Computed values

Compound	Symmetry	System	Functional	Result	observed
monoclinic Bi<sub>2</sub>Ge<sub>2</sub>O<sub>7</sub>	C2/m, monoclinic	-	a calculation of effective masses (r²SCAN on HSE06's structure, without spin-orbit coupling)	distance from the electrons' edge to the other spin's 0.00 eV; electrons' distance to the next band at their edge 2.02 eV; holes' least distance to the next band, among the states near their edge 1.13 eV; hole mass in the lightest direction 0.93 mₑ; hole mass in the heaviest direction 5.05 mₑ; distance from the holes' edge to the other spin's 0.00 eV	-
CoRhAs	Pnma	(112) surface	r2SCAN	surface energy 1.32 J/m2	-
triclinic Ni<sub>5</sub>(SeO<sub>3</sub>)<sub>4</sub>Br<sub>2</sub>	P-1, triclinic	-	r²SCAN+U	bulk modulus 58 GPa	-
tetragonal ordered Mg<sub>0.5</sub>Hg<sub>0.5</sub>SiAs<sub>2</sub>	I-4, tetragonal	temperature: 300, grain: 50, mass of: Hg, mass: 24.3	Boltzmann equation in r²SCAN, with Hg's mass set to 24.3	share of the lattice thermal conductivity that is tunnelling between modes at 300 K by the Boltzmann equation in r2SCAN, with one element's mass changed 0.92 %; share of the heat-carrying phonons' scattering that is by four-phonon collisions at 300 K by the Boltzmann equation in r2SCAN, with one element's mass changed 20.6 %; free path beyond which half of the heat is carried at 300 K by the Boltzmann equation in r2SCAN, with one element's mass changed 115.6 nm; lattice thermal conductivity along a at 300 K by the Boltzmann equation in r2SCAN, with one element's mass changed 9.75 W/(m K); lattice thermal conductivity along b at 300 K by the Boltzmann equation in r2SCAN, with one element's mass changed 9.75 W/(m K); lattice thermal conductivity along c at 300 K by the Boltzmann equation in r2SCAN, with one element's mass changed 8.11 W/(m K)	-
ScHf2N3	P-3m1	(10-12) surface	r²SCAN+rVV10	surface energy 1.93 J/m2	-
tetragonal Ta<sub>2</sub>CN	P4/mmm, tetragonal	-	r2SCAN	density 14.83 g/cm³; energy above competing phases 178 meV/atom; cohesive energy 7.92 eV/atom; states at Fermi level 0.36 per eV per atom	-
monoclinic SiSb	C2/m, monoclinic	(20-1) slab	r²SCAN+D4	surface energy 0.12 J/m2	-
HgZn2Se3	Imm2	(100) surface	r²SCAN+rVV10	surface energy 0.44 J/m2	-
tetragonal PrMo<sub>2</sub>Si<sub>2</sub>C	P4/mmm, tetragonal	-	r2SCAN	formation energy -0.48 eV/atom	-
CaY2Te4	P2/m	-	r2SCAN	electronic permittivity by r2SCAN 7.14	-
wadsleyite (magnesium orthosilicate)	Imma, orthorhombic	(121) slab	r2SCAN	surface energy 1.74 J/m2	-
hexagonal Hf<sub>2</sub>ZnN	P6<sub>3</sub>/mmc, hexagonal	-	r2SCAN	volume 15.5 Å³/atom	-
monoclinic CrTi<sub>2</sub>O<sub>6</sub>	C2/m, monoclinic	-	r²SCAN+U	bulk modulus 223 GPa	-
orthorhombic Ti<sub>3</sub>CN<sub>2</sub>	Immm, orthorhombic	(103) slab	r2SCAN	surface energy 1.62 J/m2	-
monoclinic Sc<sub>2</sub>Co<sub>3</sub>Si<sub>5</sub>	C2/c, monoclinic	(001) slab	r2SCAN	work function 4.37 eV	-
orthorhombic MnFe<sub>3</sub>O<sub>5</sub>	Cmcm, orthorhombic	double counting: fixed, bands: pbesol, kelvin: 600	PBEsol+DMFT at 600 K with a fixed double counting, paramagnetic	paramagnet's gap by DMFT 0.0 eV; paramagnet's largest lasting local moment along one axis by DMFT 4.78 μB; largest instantaneous local moment along one axis by DMFT 4.80 μB	-
monoclinic Ag<sub>2</sub>Zn<sub>3</sub>	C2/m, monoclinic	-	r²SCAN+rVV10	magnetic moment 0.00 μB/atom	-
cubic La<sub>12</sub>Ni<sub>6</sub>Zn	Im-3, cubic	-	r2SCAN	bulk modulus 38 GPa	-
orthorhombic Sc<sub>2</sub>AsSe	Imma, orthorhombic	-	r2SCAN	bulk modulus 89 GPa	-
orthorhombic Y<sub>3</sub>InS<sub>6</sub>	Pnnm, orthorhombic	-	HSE06	computed least direct gap 1.86 eV; computed band gap with spin-orbit coupling 1.86 eV	-
orthorhombic Mg<sub>3</sub>TeSe<sub>2</sub>	Cmc2<sub>1</sub>, orthorhombic	temperature: 300, mass of: Te, mass: 79.0	Boltzmann equation in r²SCAN, with Te's mass set to 79	mean lattice thermal conductivity at 300 K by the Boltzmann equation in r2SCAN, with one element's mass changed 14.67 W/(m K); lattice thermal conductivity in its best direction at 300 K by the Boltzmann equation in r2SCAN, with one element's mass changed 15.96 W/(m K); lattice thermal conductivity in its worst direction at 300 K by the Boltzmann equation in r2SCAN, with one element's mass changed 13.46 W/(m K); ratio of the best direction's lattice thermal conductivity to the worst's at 300 K by the Boltzmann equation in r2SCAN, with one element's mass changed 1.19; mean lattice thermal conductivity with one isotope of each element at 300 K by the Boltzmann equation in r2SCAN, with one element's mass changed 15.54 W/(m K); mean width of the phonons, as a share of their frequency, at 300 K by the Boltzmann equation in r2SCAN, with one element's mass changed 0.80 %	-
fergusonite LaNbO4	C2/c	-	DD-RSH-CAM with spin-orbit coupling	computed band gap 6.43 eV	band gap = 4.35 eV (monoclinic fergusonite, powder, UV-vis diffuse reflectance)
olivine-type magnesium thioaluminate	-	-	DD-r²SCANH	excess of the least direct gap over the band gap by DD-r2SCANH 0.01 eV	-
rhombohedral Mg<sub>3</sub>Ga<sub>2</sub>S<sub>6</sub>	R3, rhombohedral	-	HSE06	computed band gap 3.25 eV	-